Calculated properties

At the OFR2 level, CIN (P4/nmm, #129) (in the CBrN lattice) shows a hole effective mass (harmonic mean over directions) of 1.569 m0. At the BEEF-vdW level, Pt2RhAl3 (P4/mmm) (remark: without LO-TO splitting) shows a highest optical phonon frequency at Γ of 332 cm^-1. At the PET-OMat-S (machine-learned potential) level, Ti$_2$SiGe (C2/m, #12) shows a K$_0$ of 121 GPa. According to DFT (PBEsol), Fe$_3$Co$_6$Ni$_2$Pd$_4$ (Cm, #8) (Cm-ordered, unlike-pair fraction 33%) has an E$_f$ of 0.10 eV atom⁻¹. According to rev-vdW-DF2, C$_{34}$H$_{42}$N$_6$NiS$_4$ (P-1, #2) (pressurized to 3 GPa) (remark: doubtful: the cell isn't fully relaxed) has an atomic volume of 8.4 A^3/atom. In experiments on C34H42N6NiS4 (P-1) at ambient pressure, the volume is 10.96 Å³/atom (296 K, diffraction). At the PBEsol+DMFT level, L12-ordered CrPt$_3$ (biaxially strained by +3% in the (110) plane) shows a maximum dynamically screened moment of a d shell in the paramagnetic state of 3.583 Bohr magnetons and a max. instantaneous d moment of 3.812 Bohr magnetons. According to r2SCAN+D3(BJ)-ATM, Zn$_5$Ir$_6$Al (Immm, #71) (-1% [100] uniaxial strain) has an electronic density of states near the Fermi level (within about 0.4 eV) of 0.651 states/eV per atom, an elastic strain energy of 1.230 meV atom⁻¹ and an axial stress under uniaxial loading (tensile positive) of -2.902 GPa. At the BEEF-vdW level, Zn3Ge (Immm) (remark: doubtful: it includes the strain energy of another functional's geometry) shows an E$_f$ of 0.16 eV atom⁻¹.